DFT results

HSE predicts that InSnSb (P3m1, trigonal) (+1.5% uniaxial strain along [0001], other dimensions held) (remark: without LO-TO splitting) has a highest Γ-point phonon frequency of 127 1/cm. DFT-LDA predicts that Ga3B2As4Sb (Cm, monoclinic) (remark: doubtful: the gap is so narrow that the bands may be crossed or inverted) has a theoretical minimum direct energy gap of 0.135 eV. r2SCANh+SOC gives MgCd3TeS2Se (Pm, monoclinic) (remark: doubtful: it includes the strain energy of another functional's geometry) an E_mix (ref. MgCd3S3Se and MgCd3Te3Se, both Pm) of 22.06 meV/atom. DFT-LDA predicts that NaGaO2 (R-3m) has a volume of 9.9 Å³ per atom. As measured, NaGaO2 (Pna21) has a volume of 13.12 Å³/atom (diffraction). MACE-MPA-0 (machine-learned potential) predicts that D022 VPd3 (I4/mmm) (+1% biaxial strain in the (001) plane) has a strain energy of 1.922 meV/atom and an average in-plane normal stress (+ tensile, − compressive) of 2.014 GPa. rVV10 predicts that ZrTaSnS6 (P3m1, trigonal) (at 1 GPa) has a volume of 21.6 Å³ per atom. PET-OMat-S (machine-learned potential) predicts that alpha-BiFeO3 (+2% biaxial strain in the (10-10) plane, other dimensions held) has a strain energy of 6.739 meV/atom and an average in-plane normal stress (+ tensile, − compressive) of 3.894 GPa. GGA-PBEsol predicts that InAlWO6 (P-31c, trigonal) (+2% biaxial strain in the (0001) plane) has a wavenumber of the lowest-lying optical phonon at the Brillouin zone centre (negative if imaginary) of 100.1 1/cm, a one-third of the trace of the high-frequency dielectric tensor of 5.196, a n∞ (orientational average) of 2.280 and a birefringence n∥ − n⊥ relative to the optic axis of -0.146. HSE predicts that AgAlSe2 (P3m1, trigonal) (+1.5% uniaxial strain along [1-100]) has a volume of 21.6 Å³ per atom. In the lab, unstrained AgAlSe2 (I-42d) shows a volume of 23.83 Å³/atom (diffraction). GGA-PBEsol gives Zr3TaC2N2 (R-3m, rhombohedral) (-3% biaxial strain in the (0001) plane) a theoretical band-gap energy of 0.00 eV. r2SCAN+D3(BJ)-ATM predicts that Cu2InGaS4 (I-42m) has a CBM effective mass of 0.13 m_e. GGA-PBEsol predicts that WTaMo4 (Cmmm, orthorhombic) has a wavenumber of the lowest-lying optical phonon at the Brillouin zone centre (negative if imaginary) of 148.2 1/cm, an EPC constant λ of 0.277 and an electron mean free path at 300 K of 16.19 nm. r²SCAN gives Rh2PdGa (I4/mmm, tetragonal) a density of states within about 0.2 eV of the Fermi energy of 1.232 states/eV per atom, an average electron speed at the Fermi level of 2.357 10⁵ m/s, a directionally averaged bare plasma frequency of 4.156 eV, an ab-plane unscreened plasma frequency of 4.216 eV, an unscreened plasma frequency along c of 4.033 eV and a ⟨ρλ⟩ (orientational average) of 8.860 10⁻¹⁶ Ω m². HSE gives GaAlB2N4 (Cm) a theoretical minimum direct energy gap of 5.438 eV. GGA-PBEsol predicts that Pb2Sn2HgS5 (Cm, monoclinic) (+0.75% biaxial strain in the (010) plane) has a wavenumber of the lowest-lying optical phonon at the Brillouin zone centre (negative if imaginary) of 24.46 1/cm. r²SCAN predicts that SrRu2O6 (P-31m) (+1.6% biaxial strain in the (10-10) plane) has a unit-cell parameter c of 5.189 Å, a mass density of 5.151 g/cm³, a nearest-neighbor distance averaged over all atoms of 1.996 Å, a distance from oxygen to the closest atom in its first coordination shell of 1.926 Å, a maximum distance from O to its first-shell neighbors of 1.940 Å and a (10-10) out-of-plane strain of -1.464 %. Experimentally, unstrained SrRu2O6 (P-31m) has a = 5.206, c = 5.235 Å (295 K, powder diffraction). r²SCAN predicts that InGa2BAs3P (Cm, monoclinic) has a heat of formation of -0.20 eV per atom. DFT-LDA gives magnesiocoulsonite (MgV2O4) (remark: not the ground state) a net spin moment of 0.46 Bohr magnetons per atom. DFT-LDA gives CuHg2As2O8 (P-1) a maximum site-projected spin moment of 0.000 μB. GGA-PBEsol gives MgPb3Se3Te (R3m, rhombohedral) a hole effective mass mh* harmonically averaged over directions of 0.428 m_e, a Hill-averaged shear modulus GH of 10.71 GPa, a Young's modulus E in the Hill approximation of 28.45 GPa, a C11 of 64.11 GPa and a C12 of 45.03 GPa. HSE predicts that LaAg4Zn2 (I4/mmm, tetragonal) has a volume of 19.6 Å³ per atom. MACE-MPA-0 (machine-learned potential) gives NbAg4 (I4/m) a wavenumber of the lowest-lying optical phonon at the Brillouin zone centre (negative if imaginary) of 102.8 1/cm. HSE predicts that HgZnTe2 (P-4m2) (+1.5% biaxial strain in the (001) plane) has a theoretical minimum direct energy gap of 0.895 eV. TPSS gives K2MgC2O6 (R-3m, rhombohedral) a volume of 12.6 Å³ per atom. GGA-PBEsol gives Ca2AuAs (R3m, rhombohedral) (remark: doubtful: the gap is so narrow that the bands may be crossed or inverted) a theoretical band-gap energy of 0.13 eV. r²SCAN gives BaAuIn3 (I4mm) (-2% biaxial strain in the (110) plane) (remark: without LO-TO splitting) a highest Γ-point phonon frequency of 154 1/cm. r2SCAN+D3(BJ) predicts that CsKTiF6 (P312, trigonal) (on the lattice of CsKZrF6) has a wavenumber of the lowest-lying optical phonon at the Brillouin zone centre (negative if imaginary) of 22.49 1/cm, a one-third of the trace of the high-frequency dielectric tensor of 1.919, a n∞ (orientational average) of 1.385 and a birefringence n∥ − n⊥ relative to the optic axis of -0.022. SevenNet-0 (machine-learned potential) predicts that InTiPt6 (P4/mmm, tetragonal) has a C44 of 50.22 GPa, a Poisson's ratio (Voigt–Reuss–Hill average) of 0.393, a longitudinal wave speed cL in a polycrystal of 3.977 km s⁻¹, a transverse sound velocity vt of the polycrystalline aggregate of 1.671 km s⁻¹ and a θD^el of 223.0 K. GGA-PBEsol gives MgPtZnIn (F-43m, cubic) a density of states within about 0.2 eV of the Fermi energy of 0.294 states/eV per atom, an average electron speed at the Fermi level of 10.91 10⁵ m/s, a directionally averaged bare plasma frequency of 7.381 eV and a ⟨ρλ⟩ (orientational average) of 10.02 10⁻¹⁶ Ω m². r²SCAN gives In2Ga3As4Sb (R3m, rhombohedral) (+2% biaxial strain in the (0001) plane, other dimensions held) a nearest-neighbor distance averaged over all atoms of 2.565 Å, a distance from antimony to the closest atom in its first coordination shell of 2.673 Å and a maximum distance from Sb to its first-shell neighbors of 2.750 Å. HISS predicts that Mo2P3 (P-6m2, hexagonal) (remark: without LO-TO splitting) has a highest Γ-point phonon frequency of 609 1/cm. r²SCAN predicts that CsCdP (P63/mmc, hexagonal) (remark: without LO-TO splitting) has a highest Γ-point phonon frequency of 262 1/cm.